Crystal  Symmetry  System  Functional  Result  measured
Pt7Cu  Fm-3m, #225  -1% uniaxial deformation along [111]  r2SCAN  DOS within ~0.2 eV of EF 1.170 states/eV per atom; ΔE vs. the undeformed cell 1.185 meV/atom; uniaxial tensile stress (negative in compression) -2.590 GPa  -
Fe2Pd3Ni3  Pmmm  -3% biaxial strain in the (001) plane  r2SCAN+rVV10  DOS within ~0.2 eV of EF 0.611 states/eV per atom; DOS spin polarization near EF -58.06 %; highest spin moment of any atom 3.392 μB; orbital magnetic moment of the most magnetic element 0.047 μB; ΔE vs. the undeformed cell 20.96 meV/atom; direction-averaged in-plane stress σip (positive for tension) -9.480 GPa  -
bcc Fe  -  -1.6% uniaxial deformation along [111]  LDA+SOC  DOS within ~0.2 eV of EF 1.023 states/eV per atom; highest spin moment of any atom 1.991 μB; largest orbital moment magnitude on any atom 0.046 μB  unstrained Fe (Im-3m): ordered moment 2.2 μB (for Fe, neutron scattering)
Y2HfCu6  P6/mmm, #191  -  LDA  DOS within ~0.2 eV of EF 0.693 states/eV per atom  -
MgYRh2Sn2  P-3m1, #164  -  r2SCAN  DOS within ~0.2 eV of EF 0.438 states/eV per atom; Voigt–Reuss–Hill shear modulus 44.13 GPa; VRH-averaged elastic modulus E 115.0 GPa; single-crystal elastic constant C11 193.9 GPa; single-crystal elastic constant C12 82.77 GPa; single-crystal elastic constant C13 58.33 GPa  -
NiAgCu6  Pmm2, #25  +1% (010) biaxial strain  r2SCAN  DOS within ~0.2 eV of EF 0.379 states/eV per atom; ΔE vs. the undeformed cell 2.249 meV/atom; direction-averaged in-plane stress σip (positive for tension) 2.847 GPa  -
RbSbV2O6  I-42m, #121  P = 6 GPa  WC  DOS within ~0.2 eV of EF 0.399 states/eV per atom; DOS spin polarization near EF 65.72 %; highest spin moment of any atom 0.953 μB  -
A15 Nb3Si  Pm-3n, #223  (111) in-plane biaxial strain of +2.4%, no out-of-plane cell relaxation  LDA  DOS within ~0.2 eV of EF 1.362 states/eV per atom; ΔE vs. the undeformed cell 24.15 meV/atom; direction-averaged in-plane stress σip (positive for tension) 9.569 GPa  -
LaAu2CdGa2  P-3m1, #164  +1.5% uniaxial deformation along [0001]  mBEEF  DOS within ~0.2 eV of EF 0.473 states/eV per atom  -
Ti3CoBi  P21/m  -  LDA  DOS within ~0.2 eV of EF 1.079 states/eV per atom  -
ZrSc3N4  Pm-3m, #221  -  LDA  DOS within ~0.2 eV of EF 0.146 states/eV per atom  -
C15 EuRh2  -  -1.2% (001) biaxial strain  PBEsol+U  DOS within ~0.2 eV of EF 1.380 states/eV per atom; DOS spin polarization near EF 46.33 %; highest spin moment of any atom 6.689 μB  -
GdCoPbSi2  Aem2  at 5 GPa  PBEsol  DOS within ~0.2 eV of EF 0.428 states/eV per atom; DOS spin polarization near EF -8.45 %; highest spin moment of any atom 6.907 μB  -
ordered TaGa0.75Al0.25  Pmm2, #25  +0.5% uniaxial deformation along [001]  r2SCAN+SOC  DOS within ~0.2 eV of EF 0.210 states/eV per atom  -
ZrTiV3Ni  R3m, #160  -  HSE06  DOS within ~0.2 eV of EF 0.624 states/eV per atom  -
NbRu3  I4/mmm, #139  -1.2% uniaxial deformation along [001]  MS1  DOS within ~0.2 eV of EF 1.020 states/eV per atom; mean carrier speed at the Fermi energy 4.595 10⁵ m/s; ΔE vs. the undeformed cell 2.062 meV/atom; uniaxial tensile stress (negative in compression) -3.369 GPa  -
Hf6CoSe2  P-62m  +2.4% uniaxial strain along [1-100], other dimensions held  r2SCAN  DOS within ~0.2 eV of EF 0.496 states/eV per atom; ΔE vs. the undeformed cell 6.889 meV/atom; uniaxial tensile stress (negative in compression) 4.906 GPa  -
FrHgCu2S2  C2/m, #12  -  HSE06  DOS within ~0.2 eV of EF 0.337 states/eV per atom  -
B2 CuTi  Pm-3m, #221  -  r2SCAN  DOS within ~0.2 eV of EF 0.554 states/eV per atom; mean carrier speed at the Fermi energy 3.999 10⁵ m/s; DOS spin polarization near EF -11.57 %; highest spin moment of any atom 0.663 μB  -
Au2In4Sb  I4mm, #107  -  LDA  DOS within ~0.2 eV of EF 0.394 states/eV per atom  -
Ta5Ag  C2/m, #12  -  HISS  DOS within ~0.2 eV of EF 0.545 states/eV per atom  -
Sc5Co4Pd  P4/mmm, #123  (001) in-plane biaxial strain of -3%, no out-of-plane cell relaxation  r2SCAN  DOS within ~0.2 eV of EF 0.372 states/eV per atom; direction-averaged in-plane stress σip (positive for tension) -9.958 GPa  -
beta1-Cu3Al  Fm-3m, #225  -0.75% (110) biaxial strain  LDA  DOS within ~0.2 eV of EF 0.262 states/eV per atom; mean carrier speed at the Fermi energy 11.92 10⁵ m/s  -
Ru3Ni3Ge2Si2  Cm, #8  +1% (010) biaxial strain  r2SCAN+rVV10  DOS within ~0.2 eV of EF 0.659 states/eV per atom; ΔE vs. the undeformed cell 1.828 meV/atom; direction-averaged in-plane stress σip (positive for tension) 2.179 GPa  -